Computed values

When La2NCl3 (No. 72) is calculated with r²SCANh, the total magnetic moment per atom is 0.0 μB/atom.

When CoNi2Al4 (P4/mmm) is calculated with r²SCAN, the formation energy from the elements is -0.5 eV/atom.

When UCrB4 (Pbam) is calculated with r²SCAN, the density is 9.40 g cm⁻³, the energy relative to competing phases is -3 meV/atom, the crystal binding energy relative to isolated atoms is 6.19 eV/atom and the N(EF) is 0.42 per eV per atom.

We ran r²SCAN on Ca2GaSe (No. 63) and found that its total magnetic moment per atom is 0.0 μB/atom.

When PtCd2Zn2 (No. 224) is calculated with r²SCAN, the cell volume per atom is 22 Å^3/atom.

We ran HSE on Ni2Mn3O8 (No. 12) and found that its formation energy from the elements is -1.6 eV/atom.

Experimentally, KCr3O8 (C2/m) has a volume of 14.89 Å³/atom (diffraction). When KCr3O8 (No. 12) is calculated with GGA-PBE, the cell volume per atom is 16 Å^3/atom.

When NaOH (rhombic, Cmcm) is measured, the formation enthalpy is -425 kJ/mol (298 K). We ran GGA-PBE on NaOH (No. 148) and found that its formation energy from the elements is -1.3 eV/atom.

When ThMnCoGe2 (I-4m2) is calculated with r²SCAN, the density is 9.19 g cm⁻³, the crystal binding energy relative to isolated atoms is 4.87 eV/atom and the N(EF) is 0.336 per eV per atom.

We ran GGA-PBE on BaCaP2S6 (No. 4) and found that its total magnetic moment per atom is 0.0 μB/atom.

When Ni5Pt4Al7 (P-43m) is calculated with GGA-PBE, the formation energy from the elements is -0.7 eV/atom.

When RbLiSb2O6 (No. 148) is calculated with r²SCAN+rVV10, the formation energy from the elements is -1.8 eV/atom.